Crystal  Space group  Case  observed  Theory  Remark  Result
Sc2InAlN4  P2/m  -3% isotropic strain within the (010) plane  -  LDA (VWN)  -  computed band gap 1.29 eV
CdPbSSe  R3m  -  -  DFT-HSE06  -  computed direct band gap 2.467 eV
PbO  -  2D slab  -  DFT-r2SCAN  -  lattice constant a 4.721 angstrom; unit-cell parameter b 5.653 angstrom; average nearest-neighbor distance ⟨dNN⟩ 2.223 angstrom; geometric thickness (center to center of the outermost atoms) 2.717 angstrom
PbZrBr6  -  2D slab, isotropic in-plane strain of -1.5%  -  DFT-r2SCAN  -  strain energy Es 1.689 meV atom⁻¹; average in-plane stress σ2D (+ tensile, − compressive) -0.281 N/m
Cd3ZnSe4  P-43m  -  -  DFT-PBEsol  -  compression modulus 55 GPa
GaAl3O6  R3  -  GaAl3O6 (alloy, R-3c): band gap = 7.88 eV (film, XPS energy-loss onset)  PBE0@PBE  -  computed direct band gap 7.435 eV
La2Cu2Cr3O10  I4/mmm  -  -  PBE+U  -  ΔHf -2.25 eV/atom
antifluorite Li2Te  -  P = 4 GPa  -  DFT-r2SCAN  -  lowest zone-center optical phonon frequency (negative if imaginary) 308.4 cm-1; mean high-frequency relative permittivity 4.734; directionally averaged long-wavelength refractive index 2.176; birefringence n∥ − n⊥ relative to the optic axis 0.000
HfZr2TiS8  P-42m  -  -  DFT-PBE  -  V/N 20.2 Å³ per atom
W2Mo3N5  P-6m2  -1.6% isotropic strain within the (0001) plane  -  DFT-PBEsol  -  V/N 9.8 Å³ per atom
HfZr3TiN5  Cm  +2.4% uniaxial strain along [001]  -  rVV10  -  DOS within ~0.2 eV of EF 0.371 states/eV per atom
CaFe2PAs  I4mm  -  -  PW91  -  DOS within ~0.2 eV of EF 0.448 states/eV per atom
MgZnO2  P3m1  uniaxial strain ε = +1.5% along [11-20]  -  DFT-PBEsol  -  lattice constant a 3.265 angstrom; length of lattice vector c 5.102 angstrom; D_calc 4.246 g/cm3; average nearest-neighbor distance ⟨dNN⟩ 1.976 angstrom; shortest bond length from Zn to its first coordination sphere 1.983 angstrom; longest center-to-vertex distance in the Zn coordination polyhedron 1.986 angstrom
tetragonal Cu2HgI4  -  uniaxial strain ε = -2.4% along [110]  Cu2HgI4 (I-42m): band gap = 1.96 eV (film, optical measurement)  DFT-HSE06  -  computed band gap 1.60 eV
LiAlCo4Se8  F-43m  -  -  DFT-r2SCAN  -  V/N 18.7 Å³ per atom
trigonal Se  P3221  -  longitudinal speed of sound = 3350 m/s (293 K), Debye temperature = 151 K (trigonal, measured at about half the Debye temperature)  DFT-PBE  doubtful  speed of sound (longitudinal, polycrystalline) 2.086 km/s; ΘD (elastic) 133.4 K
NbS2  -  2D slab  -  DFT-PBEsol  -  vacuum work function 6.09 eV
MgZn2HgSe4  Pmm2  +1% biaxial strain parallel to (001), zero out-of-plane strain  -  HSE06@PBE  -  computed direct band gap 1.472 eV
Ta2W2Ge3Si5  Pm  -  -  DFT-r2SCAN  -  DOS within ~0.4 eV of EF 0.240 states/eV per atom
WMo7  P2/m  +2.4% isotropic strain within the (100) plane  -  DFT (LDA)  -  longest center-to-vertex distance in the W coordination polyhedron 2.763 angstrom; strain perpendicular to the (100) plane -2.252 %
Ag3PO4  C2/c  -  -  mBJ  -  computed direct band gap 2.182 eV
AlB5N3P3  Amm2  -  -  DFT-r2SCAN  -  DOS within ~0.4 eV of EF 0.279 states/eV per atom
Cd3CTe  Pmmm  -  -  DFT (LDA)  doubtful: it includes the strain energy of another functional's geometry  ΔHf 0.64 eV/atom
HfZrNb2O8  Pmm2  -  -  DFT-PBEsol  -  V/N 10.4 Å³ per atom
Mo2S3Se  -  2D slab, uniaxial strain of -0.75% parallel to the shortest primitive vector  -  DFT-PBE  -  computed band gap 1.64 eV
ZrSeTe  R3m  using the MoSeTe cell parameters  -  PBE+D3(BJ)  -  average nearest-neighbor distance ⟨dNN⟩ 2.709 angstrom; avg. NN distance at the Zr site (6 neighbors) 2.758 angstrom
LaThW2B8  Amm2  +1.5% isotropic strain within the (001) plane  -  DFT-r2SCAN  -  DOS within ~0.4 eV of EF 0.249 states/eV per atom; strain energy Es 7.590 meV atom⁻¹; half-trace of the in-plane stress tensor (compression negative) 6.711 GPa
Ge2SeTe  Cm  +1% biaxial strain in the (010) plane  -  GLLB-SC  -  hole effective mass (harmonic mean over directions) 0.276 m0
ScPb2TaO6  Pmm2  +2% uniaxial deformation along [001], cell otherwise fixed  -  DFT-PBE  -  average nearest-neighbor distance ⟨dNN⟩ 2.058 angstrom; shortest bond length from Sc to its first coordination sphere 2.004 angstrom; longest center-to-vertex distance in the Sc coordination polyhedron 2.361 angstrom
LaTiO3  P3m1  -  -  SevenNet-l3i5 (machine-learned potential)  -  ΔHf -2.92 eV/atom
HfIr2NiSi4  Pm  -  -  PET-OMat-S (machine-learned potential)  -  V/N 15.2 Å³ per atom
Ge3Si3N8  Pm  -1.5% biaxial strain parallel to (100), zero out-of-plane strain  -  HSE06@PBE  -  computed direct band gap 5.191 eV